Calculated properties

GGA-PBEsol run on polar orthorhombic Hf0.5Zr0.5O2 (space group 29) with cation-site Zn at 3.12% and compensating O vacancies on 1.56% of the O sublattice, (111) film, 0% biaxial strain, one Zr16Hf15ZnO63 SQS (remark: not checked against measurements) finished: a-axis length = 5.241 angstrom, lattice parameter b = 5.038 angstrom, unit-cell parameter c = 5.066 angstrom
DFT-LDA run on wurtzite-type AlN with chromium substituted on 50% of the cation sites, relaxed lattice parameters and positions (zero stress), one Al24Cr24N48 SQS, no configurational averaging (remark: not checked against measurements; an electronic state is unsure) finished: a-axis length = 3.111 angstrom, unit-cell parameter c = 4.809 angstrom
r2SCAN meta-GGA run on rock salt Al0.67Sc0.33N with Lu on 16.7% of the cation sites, stress-free, one quasi-random Al24Sc16Lu8N48 cell (remark: not checked against measurements) finished: a-axis length = 4.352 angstrom
GGA-PBEsol run on Mg+Hf co-substituted AlN in the zinc blende structure (cation site fractions: Mg 8.33%, Hf 8.33%), relaxed lattice parameters and positions (zero stress), one Al40Mg4Hf4N48 SQS, no configurational averaging (remark: not checked against measurements) finished: a-axis length = 4.448 angstrom
r2SCAN meta-GGA run on Li2Sr3 (P42/mnm) (remark: the structure isn't fully relaxed) finished: unit cell dimension a = 9.831 angstrom, c-axis length = 8.807 angstrom [experiment: a = 9.628, c = 8.55 Å (diffraction)]
DFT-LDA run on perovskite SrTiO3 with 1 Zn for Sr in 8 formula units, stress-free, space group Amm2, pseudocubic axes a ≤ b ≤ c (remark: not checked against measurements) finished: unit-cell dimension a = 3.803 angstrom, b = 3.880 angstrom, c-axis length = 3.880 angstrom, formula-unit volume = 57.24 Å^3, ⟨B–X–B⟩ angle (B = octahedral cation, X = bridging anion) = 164.8 degrees, max. cell-angle deviation from 90° = 0.8 degrees
r2SCAN meta-GGA run on A15 V3Ir finished: unit cell dimension a = 4.756 angstrom [experiment: a = 4.785 Å (Cr3Si type)]
HSE06 hybrid DFT run on (Mg, Ti)-codoped w-GaN with Mg on 4.17% and Ti on 4.17% of cation sites, relaxed lattice parameters and positions (zero stress), one Ga44Mg2Ti2N48 SQS, no configurational averaging (remark: not checked against measurements) finished: a-axis length = 3.196 angstrom, unit-cell parameter c = 5.180 angstrom